{"compound": "CsB2NbO6", "space_group": "R-3m", "method": "MACE-MPA-0 (machine-learned potential)", "mean atomic volume [Å³/atom]": 14.9, "lab value": "CsB2NbO6 (Pmn21): volume 14.58 Å³/atom (diffraction)"}
{"compound": "AgTaCl6", "space_group": "R-3", "system": "at 1 GPa", "method": "DFT-HSE06", "mean atomic volume [Å³/atom]": 25.1}
{"compound": "Zr2BiSb", "space_group": "R3m", "system": "-1.5% uniaxial strain along [0001]", "method": "DFT-PBEsol", "mean atomic volume [Å³/atom]": 24.9}
{"compound": "In2BP2Sb", "space_group": "P3m1", "method": "MS-B86bl", "mean atomic volume [Å³/atom]": 23.9}
{"compound": "chalcopyrite LiInTe2", "space_group": "I-42d", "method": "HISS", "mean atomic volume [Å³/atom]": 32.8}
{"compound": "PbZn3TeSe2S", "space_group": "Pm, #6", "method": "DFT-r2SCAN", "mean atomic volume [Å³/atom]": 26.1}
{"compound": "SrZrCo2", "space_group": "P4/mmm", "method": "DFT-PBEsol", "mean atomic volume [Å³/atom]": 18.1}
{"compound": "In2GaN3", "space_group": "P-3m1, #164", "method": "PET-OMat-S+D3(BJ) (machine-learned potential)", "mean atomic volume [Å³/atom]": 11.7}
{"compound": "Mg2Y2Cu2As3P", "space_group": "Cm, #8", "method": "r²SCAN+D3(BJ)-ATM", "mean atomic volume [Å³/atom]": 19.8}
{"compound": "GaAl3N3As", "space_group": "P3m1", "method": "DFT-r2SCAN", "mean atomic volume [Å³/atom]": 13.2}
{"compound": "Hg2Cd3S2Te3", "space_group": "R3m", "method": "DFT-PBEsol", "mean atomic volume [Å³/atom]": 30.4}
{"compound": "Zr2S", "space_group": "P6_3/mmc, #194", "method": "PET-OMat-S (machine-learned potential)", "mean atomic volume [Å³/atom]": 20.4}
{"compound": "AlLaPtAu", "space_group": "R3m", "method": "PET-MAD-S 1.6 (machine-learned potential)", "mean atomic volume [Å³/atom]": 21.6}
{"compound": "Pb4HgSe3Te2", "space_group": "R3m", "method": "DFT-PBEsol", "mean atomic volume [Å³/atom]": 29.0}
{"compound": "BaCa3Zn4Ge4", "space_group": "C2/m", "method": "HISS", "mean atomic volume [Å³/atom]": 23.4}
{"compound": "barium hexafluorogermanate (BaGeF6)", "space_group": "R-3m, #166", "method": "DFT-PBEsol", "mean atomic volume [Å³/atom]": 13.7, "lab value": "volume 13.63 Å³/atom (diffraction)"}
{"compound": "TiCu2Al", "space_group": "Fm-3m, #225", "system": "biaxial ε_∥ = +1%, (110) plane", "method": "DFT-r2SCAN", "mean atomic volume [Å³/atom]": 13.5, "lab value": "unstrained TiCu2Al (Fm-3m): volume 13.66 Å³/atom (diffraction)"}
{"compound": "Li3Zn", "space_group": "P4/mmm, #123", "method": "DFT-r2SCAN", "mean atomic volume [Å³/atom]": 17.3}
{"compound": "AgCuCdSnTe4", "space_group": "I-4, #82", "method": "r²SCAN0", "mean atomic volume [Å³/atom]": 31.7}
{"compound": "BeZn4SeTe4", "space_group": "Imm2, #44", "method": "DFT-r2SCAN", "mean atomic volume [Å³/atom]": 26.2}
{"compound": "Heusler MnRh2Ge", "space_group": "Fm-3m", "method": "DFT-PBEsol", "mean atomic volume [Å³/atom]": 13.5}
{"compound": "GaAl3N3P", "space_group": "Cm, #8", "system": "biaxial ε_∥ = +3%, (010) plane", "method": "PET-MAD-S 1.6 (machine-learned potential)", "mean atomic volume [Å³/atom]": 13.3}
{"compound": "Sn2Si3Ge5", "space_group": "R3m, #160", "method": "r²SCANh", "mean atomic volume [Å³/atom]": 24.0}
{"compound": "In4GaN5", "space_group": "I-4, #82", "method": "PET-MAD-S 1.6 (machine-learned potential)", "mean atomic volume [Å³/atom]": 14.7}